Task: estimate the HSE06 hybrid DFT result for reidite (ZrSiO4) in I41/a.
Answer: computed Eg^dir 6.08 eV and computed energy gap including spin-orbit interaction 5.97 eV
In the lab, ZrSiO4 (I41/amd) shows a band gap of 7.1 eV (estimate from synchrotron-excited luminescence spectra).

Task: estimate the Boltzmann equation in r2SCAN+U, with Te's mass set to 79 result for MnTeO3 in Pnma (temperature: 300, mass of: Te, mass: 79.0) (remark: without scattering by spins).
Answer: b-axis κL at room temperature (r2SCAN+U, phonon BTE, one element's mass altered) 2.83 W/(m·K) and phonon thermal conductivity in the c direction at room temperature from the BTE with r2SCAN+U force constants and an artificial mass for one element 2.29 W/(m·K)